EAM (force field) predicts that Ag2Au [I4/mmm] (+3% biaxial strain in the (001) plane) has a volume of 17.1 Å³ per atom.
optB88-vdW gives rhombohedral MgCs2C2O6 [R-3m, #166] (remark: doubtful: it relaxed to a cell whose proportions differ from the given one's by over 8%) a volume of 15.0 Å³ per atom.
LDA predicts that tetragonal SnGaAgSe4 [I-4, #82] has a volume of 25.1 Å³ per atom.
rigid-ion Morse (force field) predicts that orthorhombic Sn3TiO8 [C222, #21] has a volume of 12.8 Å³ per atom.
SCAN predicts that cubic BiCaAu [F-43m, #216] has a volume of 26.8 Å³ per atom. Experiment gives it a volume of 26.80 Å³/atom (diffraction).
SevenNet-l3i5 (machine-learned potential) gives tetragonal ZrGeSb [P4/nmm, #129] (uniaxially strained by +1% along [001]) a volume of 21.5 Å³ per atom.
PET-OMat-S (machine-learned potential) gives tetragonal Ge5Si3 [P-4m2, #115] a volume of 22.4 Å³ per atom.
r²SCAN predicts that hexagonal ZrBaO3 [P63/mmc, #194] has a volume of 15.5 Å³ per atom. Measurements on ZrBaO3 (Pm-3m) find a volume of 14.73 Å³/atom (diffraction).
HSE06 gives tetragonal AlZnPdRh [P4mm, #99] (at a pressure of 3 GPa) a volume of 13.4 Å³ per atom.
PBEsol gives Ga3B2NSb4 [R3m] a volume of 20.4 Å³ per atom.
SOGGA gives monoclinic Sn5GeSi3C [Cm, #8] (biaxially strained by -1.5% in the (001) plane) a volume of 23.9 Å³ per atom.
rev-vdW-DF2 predicts that orthorhombic N [Immm, #71] (at a pressure of 3 GPa) has a volume of 15.2 Å³ per atom.
LDA gives rhombohedral In4PSb3 [R3m, #160] (biaxially strained by -3% in the (0001) plane) a volume of 30.2 Å³ per atom.
HSE06 gives rhombohedral InV3O6 [R3, #146] a volume of 10.7 Å³ per atom.
MACE-MPA-0 (machine-learned potential) predicts that cubic Ag4PdYb [F-43m, #216] has a volume of 19.8 Å³ per atom.
PBEsol predicts that orthorhombic Ni2Pt2SrBa [Imm2, #44] has a volume of 18.3 Å³ per atom.